According to LAK, GaCu3 in Pm-3m has a formation energy from the elements of -0.1 eV per atom.
According to DFT (PBEsol), MnFe2Al3 in P4/mmm has an electronic density of states near the Fermi level (within about 0.2 eV) of 0.922 states/eV per atom, a degree of spin polarisation around E_F of -68.44 %, a Voigt–Reuss–Hill shear modulus of 99.64 GPa, a Young's modulus E in the Hill approximation of 251.3 GPa, a second-order elastic constant C11 of 257.6 GPa and a second-order elastic constant C12 of 131.9 GPa.
At the r2SCAN+D3(BJ) level, InAlPAs in Pmm2 (+1.5% uniaxial strain along [001]) shows a calculated energy band gap of 1.3 eV.
At the DFT (r2SCAN) level, Ga5N3As2 in R3m shows a crystallographic density D_x of 5.804 g/cm^3, a mean NN distance of 2.067 angstrom, a lattice parameter a of 3.501 angstrom, a c-axis length of 43.69 angstrom and an average nearest-neighbor distance at the 4-coordinate As site of 2.337 angstrom.
At the AM05 level, NiCo2Al3 in P4/mmm shows an average volume per atom of 11 Å³ per atom.
At the hybrid DFT (HSE06) level, CsTiO6Cl in P312 (+2.4% biaxial strain in the (0001) plane, other dimensions held) shows a calculated minimum direct energy gap of 2.790 eV.
At the DFT (r2SCAN) level, Al2PSbO8 in Cmmm shows a low-frequency dielectric constant of 12.
According to DFT (r2SCAN), Al3Te2Se in C2/m has an average volume per atom of 23 Å³ per atom.
According to optB88-vdW, Sc3Hf2AlRh6 in Immm (remark: doubtful: it includes the strain energy of another functional's geometry) has a formation energy from the elements of -1.0 eV per atom.
At the DFT (PBEsol) level, Ba4Sn2SeS7 in P1 shows a lowest zone-center optical phonon frequency (negative if imaginary) of 51.25 1/cm and a static refractive index n(0) averaged over directions of 2.320.
At the MACE-MPA-0 (machine-learned potential) level, Sc4GeSe2O in P2/m shows a formation energy from the elements of -1.7 eV per atom.
At the r2SCAN+rVV10 level, FePd2Cu in P4/mmm (+1.5% uniaxial strain along [001], other dimensions held) shows a net magnetization of 0.9 μB/atom.
According to DFT (PBEsol), Zr2AgIn in Pmm2 has a Poisson's ratio (Voigt–Reuss–Hill average) of 0.357, a longitudinal acoustic velocity (polycrystalline average) of 4.318 km/s, a S-wave velocity of the polycrystalline material of 2.035 km/s and a Debye temperature from elastic constants of 250.1 K.
According to SevenNet-l3i5 (machine-learned potential), Sn3CdSSe3 in R3m (remark: without LO-TO splitting) has a highest Γ-point phonon frequency of 186 1/cm.
At the hybrid DFT (HSE06) level, Ni2Al in Cmc21 shows an average volume per atom of 12 Å³ per atom.
At the DFT (PBEsol) level, HfNb3CN3 in P3m1 (remark: without LO-TO splitting) shows a highest Γ-point phonon frequency of 702 1/cm.
According to SevenNet-l3i5 (machine-learned potential), PdAuCuZn in Pmmm has a lowest zone-center optical phonon frequency (negative if imaginary) of 79.96 1/cm.
According to DFT (r2SCAN), MnZrO3 in R-3 has a formation energy from the elements of -3.0 eV per atom.
According to DFT (PBEsol), coesite (SiO2) in C2/c (+2.4% biaxial strain in the (100) plane) has a lowest zone-center optical phonon frequency (negative if imaginary) of 63.61 1/cm, an average high-frequency dielectric constant of 2.648 and a static refractive index n(0) averaged over directions of 1.627. As measured, unstrained SiO2 (amorphous) has an electronic permittivity of 2.13. As measured, unstrained SiO2 (coesite, C2/c) has a refractive index of 1.59 (mean of principal indices).
At the evGW0@r2SCAN level, RbCdAs in P4/nmm (keeping the KCdAs lattice) shows a calculated minimum direct energy gap of 1.197 eV.
According to DFT (PBEsol), SnSi3 in Cmcm (-2.25% biaxial strain in the (100) plane, other dimensions held) has an electronic density of states near the Fermi level (within about 0.2 eV) of 0.217 states/eV per atom and a ⟨σ_∥⟩ (tension positive) of -3.733 GPa.
According to r2SCAN+D3(BJ), 1T-hafnium diselenide (at a pressure of 1 GPa) has a calculated minimum direct energy gap of 1.678 eV. As measured, HfSe2 (1T, P-3m1) at ambient pressure has a smallest direct gap of 2.02 eV (reflectivity).
At the DFT (LDA) level, B20 nickel monosilicide in P213 (biaxially strained by -3% in the (001) plane) shows an electronic density of states near the Fermi level (within about 0.2 eV) of 0.265 states/eV per atom, an E_strain of 7.561 meV atom⁻¹ and a ⟨σ_∥⟩ (tension positive) of -3.757 GPa.
According to DFT (LDA), LiSrCuCl3F3 in P1 (remark: not the ground state) has a net magnetization of 0.2 μB/atom.